{"compound": "Ti2Pb2O5", "space_group": "P4/mmm, No. 123", "method": "DFT (PBEsol)", "near-Fermi-level density of states (DOS, window half-width ≈ 0.2 eV) [states/eV per atom]": 0.338, "G_H [GPa]": 56.58, "isotropic Young's modulus in the Voigt–Reuss–Hill (VRH) scheme [GPa]": 146.5, "second-order elastic constant C11 [GPa]": 288.6, "second-order elastic constant C12 [GPa]": 141.0, "second-order elastic constant C13 [GPa]": 69.30}
{"compound": "Cu2HgSiSe4", "space_group": "I-42m", "method": "vdW-DF2", "volume per atom [Å3/atom]": 25.8}
{"compound": "CdSc2Zr", "space_group": "P4/mmm", "system": "+1.5% biaxial strain in the (001) plane", "method": "DFT (r2SCAN)", "a [Å]": 3.347, "c-axis lattice parameter [Å]": 8.268, "density [g/cm^3]": 5.261, "mean NN distance [Å]": 3.116, "shortest Zr–X distance (X in the first shell) [Å]": 3.196, "longest Zr–neighbour distance in the first coordination sphere [Å]": 3.347}
{"compound": "Sn2Li2La3", "space_group": "Immm, No. 71", "system": "+1.2% biaxial strain in the (001) plane", "method": "DFT (r2SCAN)", "near-Fermi-level density of states (DOS, window half-width ≈ 0.2 eV) [states/eV per atom]": 0.882, "E_strain [meV/atom]": 1.773, "average of the two in-plane principal stresses (tension taken as positive) [GPa]": 0.947}
{"compound": "Sc6AlN7", "space_group": "I4/mmm", "system": "at 6 GPa", "method": "hybrid DFT (HSE06)", "calculated minimum direct band gap [eV]": 0.940}
{"compound": "Ag4SiCSe6", "space_group": "Pm, No. 6", "method": "DFT (r2SCAN)", "formation energy [eV/atom]": 0.03}
{"compound": "Ni2PtRu6", "space_group": "P-3m1, No. 164", "method": "DFT (r2SCAN)", "near-Fermi-level density of states (DOS, window half-width ≈ 0.2 eV) [states/eV per atom]": 1.207}
{"compound": "AlSiO3", "space_group": "P-31m, No. 162", "system": "+1.5% biaxial strain in the (0001) plane", "method": "DFT (r2SCAN)", "remark": "doubtful", "average electron effective mass [m_0]": 1.15}
{"compound": "FeMn3B3C", "space_group": "Pm, No. 6", "system": "+2.4% biaxial strain in the (001) plane, other dimensions held", "method": "HISS", "calculated band gap E_g [eV]": 0.00}
{"compound": "Sc2MnNi", "space_group": "P4/mmm", "method": "BEEF-vdW", "formation energy [eV/atom]": -0.25}
{"compound": "Te", "space_group": "P3121", "measured": "volume = 33.94 Å³/atom (diffraction)", "method": "hybrid DFT (HSE06)", "volume per atom [Å3/atom]": 36.3}
{"compound": "Hg4CdMgS6", "space_group": "Cm, No. 8", "system": "+1.6% uniaxial strain along [100]", "method": "revM11", "calculated minimum direct band gap [eV]": 5.873}
{"compound": "TaGa2SbO8", "space_group": "Cmmm, No. 65", "system": "at 9 GPa", "method": "MACE-MPA-0 (machine-learned potential)", "volume per atom [Å3/atom]": 10.7}
{"compound": "GaPt6Ta", "space_group": "Cmmm, No. 65", "method": "DFT (r2SCAN)", "density [g/cm^3]": 19.20, "mean NN distance [Å]": 2.746, "a [Å]": 5.588, "b-axis lattice constant [Å]": 16.71, "c-axis lattice parameter [Å]": 7.899}
{"compound": "PdCo9Fe2", "space_group": "P3m1, No. 156", "system": "-1% uniaxial strain along [0001]", "method": "EAM (force field)", "E_strain [meV/atom]": 0.892, "uniaxial stress σ (positive in tension) [GPa]": -2.487}
{"compound": "Fe3Ta2Zr", "space_group": "P4/mmm, No. 123", "system": "no spin", "method": "TM", "remark": "doubtful: it includes the strain energy of another functional's geometry", "ΔE relative to the FM-initialized calculation [meV per Fe atom]": 114.9}
{"compound": "SnLa2I2", "space_group": "R-3m, No. 166", "method": "optPBE-vdW", "min. optical phonon freq. at Γ (imag. as negative) [cm^-1]": 51.46}
{"compound": "Fe5Ga3", "space_group": "Cmmm", "method": "DFT (r2SCAN)", "remark": "doubtful: it includes the strain energy of another functional's geometry", "formation energy [eV/atom]": 0.03}
{"compound": "Mo2ZrO8", "space_group": "P-3m1, No. 164", "system": "at 3 GPa", "method": "r2SCAN+rVV10", "calculated minimum direct band gap [eV]": 3.575}
{"compound": "CuAg3Co3", "space_group": "Cm, No. 8", "method": "EAM (force field)", "remark": "without LO-TO splitting", "maximum zone-center phonon frequency (no LO-TO splitting) [cm^-1]": 259}
{"compound": "Ga4Zn5Ag", "space_group": "R-3m, No. 166", "method": "SOGGA", "near-Fermi-level density of states (DOS, window half-width ≈ 0.2 eV) [states/eV per atom]": 0.284}
{"compound": "Si", "space_group": "C2/m", "measured": "Si (phase not stated): smallest direct gap = 3.4 eV (4 K)", "method": "evGW@r2SCAN", "calculated minimum direct band gap [eV]": 1.225}
{"compound": "Ca2SnSe4", "space_group": "Cmmm", "method": "SevenNet-l3i5 (machine-learned potential)", "min. optical phonon freq. at Γ (imag. as negative) [cm^-1]": 53.80}
{"compound": "Be2SrNa2F8", "space_group": "R-3m, No. 166", "method": "hybrid DFT (HSE06)", "volume per atom [Å3/atom]": 11.7}
{"compound": "Cu3Co4Fe", "space_group": "Pmmm, No. 47", "method": "DFT (PBEsol)", "near-Fermi-level density of states (DOS, window half-width ≈ 0.2 eV) [states/eV per atom]": 0.984, "spin polarization near the Fermi level [%]": -64.33, "max. atomic spin moment m_s [μ_B]": 2.581}
{"compound": "Pd7Pt5", "space_group": "Cm, No. 8", "method": "SevenNet-0 (machine-learned potential)", "formation energy [eV/atom]": -0.02}
{"compound": "Cs2LaYO4", "space_group": "P2/m", "method": "HSE06+BSE", "reflectivity at 589 nm [%]": 11.35, "refractive index n (λ = 589 nm)": 2.016}
{"compound": "TaZr2HfSe8", "space_group": "P2/m, No. 10", "method": "r2SCAN+D3(BJ)", "formation energy [eV/atom]": -1.39}
{"compound": "AgPt5Se", "space_group": "P4/mmm, No. 123", "method": "r2SCAN+rVV10", "formation energy [eV/atom]": 0.05}
{"compound": "VTl2SCl5", "space_group": "I4mm, No. 107", "system": "+3% biaxial strain in the (001) plane", "method": "LAK", "remark": "doubtful: the result may owe much to the strain of another method's geometry", "calculated band gap E_g [eV]": 1.05}
{"compound": "Hg3ZnBeTe5", "space_group": "Pm, No. 6", "system": "-3% biaxial strain in the (001) plane, other dimensions held", "method": "DFT (r2SCAN)", "E_strain [meV/atom]": 18.91, "average of the two in-plane principal stresses (tension taken as positive) [GPa]": -3.371}
{"compound": "PtNb2Zr", "space_group": "Ama2, No. 40", "system": "at 6 GPa", "method": "DFT (r2SCAN)", "near-Fermi-level density of states (DOS, window half-width ≈ 0.2 eV) [states/eV per atom]": 0.595}